Pb<sub>4</sub>C<sub>3</sub>Ge in Amm2, no. 38 / PET-MAD-S 1.6 (machine-learned potential) / enthalpy of formation 1.25 eV/atom
α-Si<sub>3</sub>N<sub>4</sub> in P31c, no. 159 / mBJ / calculated band gap 6.12 eV; vs observed: optical gap 5.6 eV (powder, diffuse reflectance edge)
Ta<sub>3</sub>ZrC<sub>4</sub> in Pmm2, no. 25 / PET-OMat-S (machine-learned potential) / modulus of rigidity (Hill average) 84.29 GPa / Young's modulus E in the Hill approximation 227.1 GPa
InCuSi in I4mm, no. 107 / GGA-PBEsol / N(E) within ~0.2 eV of E<sub>F</sub> 0.411 states/eV per atom / mean Fermi velocity ⟨v<sub>F</sub>⟩ 10.31 10⁵ m/s
HgScC<sub>2</sub> in P4/nmm, no. 129 / PW91 / volume 16.8 Å³/atom
Zn<sub>2</sub>Cd<sub>2</sub>MgS<sub>5</sub> in R3m, no. 160 / GGA-PBE / calculated band gap 1.52 eV
TaC in Fm-3m, no. 225, lattice fixed to that of PaC / GGA-PBEsol / N(E) within ~0.2 eV of E<sub>F</sub> 0.506 states/eV per atom / mean Fermi velocity ⟨v<sub>F</sub>⟩ 6.753 10⁵ m/s
Fe<sub>2</sub>BiLaO<sub>6</sub> in R3, no. 146, opposite spins on successive (0001) layers / HSE03 / calculated minimum direct energy gap 2.915 eV / maximum atom-resolved spin moment 4.111 μB; vs observed: Fe2BiLaO6 (orthorhombic perovskite, Pnma): band gap 2.17 eV (ceramic, UV-Vis-NIR diffuse reflectance)
TaLaBa<sub>2</sub>O<sub>6</sub> in P4/mmm, no. 123 / LAK / volume 17.1 Å³/atom
ScLa<sub>5</sub>O<sub>9</sub> in P3m1, no. 156 / r2SCAN+rVV10 (remark: doubtful: it includes the strain energy of another functional's geometry) / enthalpy of formation -3.75 eV/atom
SnSi<sub>2</sub>Ge<sub>3</sub> in Cc, no. 9, biaxially strained by -1.5% in the (001) plane / r2SCAN+rVV10 / hole effective mass (harmonic mean over directions) 0.134 m_0
NaRbO<sub>8</sub>I<sub>2</sub> in R3m, no. 160 / PBE+D3(BJ) (remark: doubtful) / hole effective mass (harmonic mean over directions) 3.194 m_0
GaInNi<sub>4</sub>Mn<sub>2</sub> in R-3m, no. 166 / GGA-PBEsol / calculated band gap 0.00 eV
rhombohedral perovskite CsGeBr<sub>3</sub> / GGA-PBEsol / modulus of rigidity (Hill average) 11.64 GPa / Young's modulus E in the Hill approximation 28.25 GPa / elastic modulus C<sub>11</sub> 34.54 GPa / elastic modulus C<sub>12</sub> 9.18 GPa / elastic modulus C<sub>13</sub> 9.54 GPa
Zr<sub>2</sub>HfN<sub>3</sub> in P2/m, no. 10 / GGA-PBE / minimum first-shell distance around N 2.254 Å / maximum first-shell bond length around nitrogen 2.327 Å
Mo<sub>4</sub>Te<sub>3</sub>S<sub>5</sub> in Cm, no. 8, biaxially strained by -0.5% in the (100) plane / HSE06@PBE / calculated minimum direct energy gap 1.365 eV
In2GaAlO6 in Cm, +2.25% uniaxial strain along [010] / LDA / maximum first-shell bond length around oxygen 2.175 Å / avg. transverse strain ε<sub>T</sub> -0.356 %
Pb<sub>2</sub>SSe in R-3m, no. 166 / rev-vdW-DF2 / calculated minimum direct energy gap 0.375 eV; vs observed: PbS0.5Se0.5 (alloy, Fm-3m): band gap 0.33 eV (300 K)
ZnPb<sub>3</sub>S<sub>2</sub>Se<sub>2</sub> in Cm, no. 8 / r²SCAN / CBM effective mass 0.37 m_0
InLa<sub>6</sub>Mg in P4/mmm, no. 123 / PET-OMAD-S (machine-learned potential) / elastic modulus C<sub>44</sub> 13.60 GPa
FeCu in R-3m / GGA-PBEsol / crystal density 8.751 g/cm3 / average nearest-neighbor distance ⟨d<sub>NN</sub>⟩ 2.488 Å / lattice parameter along the a axis 2.488 Å / lattice parameter c 12.68 Å / mean bond length between the Fe site and its 12 nearest neighbours 2.522 Å
HfSn3S8 in P2/m, +1% biaxial strain in the (001) plane, other dimensions held / HSE06@PBE / calculated minimum direct energy gap 1.513 eV
TiNaAs in P4/nmm, no. 129 / r²SCAN / N(E) within ~0.2 eV of E<sub>F</sub> 0.773 states/eV per atom / modulus of rigidity (Hill average) 24.24 GPa / Young's modulus E in the Hill approximation 62.45 GPa / elastic modulus C<sub>11</sub> 89.67 GPa / elastic modulus C<sub>12</sub> 28.29 GPa / elastic modulus C<sub>13</sub> 33.61 GPa
NiCo<sub>3</sub>Mn in R3m, no. 160, at 6 GPa / PET-OMat-S (machine-learned potential) / volume 10.1 Å³/atom
SnPbO<sub>2</sub>Se in P4/mmm, no. 123 / GGA-PBE / crystal density 7.655 g/cm3 / average nearest-neighbor distance ⟨d<sub>NN</sub>⟩ 2.388 Å / lattice parameter along the a axis 4.183 Å / lattice parameter c 5.415 Å / mean bond length between the Sn site and its 4 nearest neighbours 2.092 Å
Mo<sub>2</sub>N in R-3m, no. 166, biaxially strained by -2.25% in the (0001) plane / GGA-PBE (remark: doubtful) / E<sub>strain</sub> 21.02 meV atom⁻¹
Au3TaSe3S in R3m / RPBE / calculated minimum direct energy gap 1.050 eV
Sn<sub>2</sub>Cu<sub>3</sub>Au<sub>3</sub> in Amm2, no. 38, -4.5% axial strain along [010] at fixed cross-section / PET-OMat-S (machine-learned potential) / E<sub>strain</sub> 11.82 meV atom⁻¹ / longitudinal stress in uniaxial tension (+) or compression (−) -5.072 GPa
InGaSSe in R3m / PBE+D3 / volume 25.9 Å³/atom
CuFeSe2 in P-42m / PW91 (remark: not the ground state) / total magnetic moment per atom 0.58 μB/atom
BiGe<sub>2</sub>SbS<sub>5</sub>, nanosheet, biaxial strain ε<sub>∥</sub> = +0.75% / GGA-PBE / E<sub>strain</sub> 0.876 meV atom⁻¹ / average in-plane stress (tensile positive) 1.244 N/m
AlSe, nanosheet, uniaxial strain ε<sub>xx</sub> = +1.5%, x ∥ shortest lattice vector / HSE06@PBE / calculated band gap 2.24 eV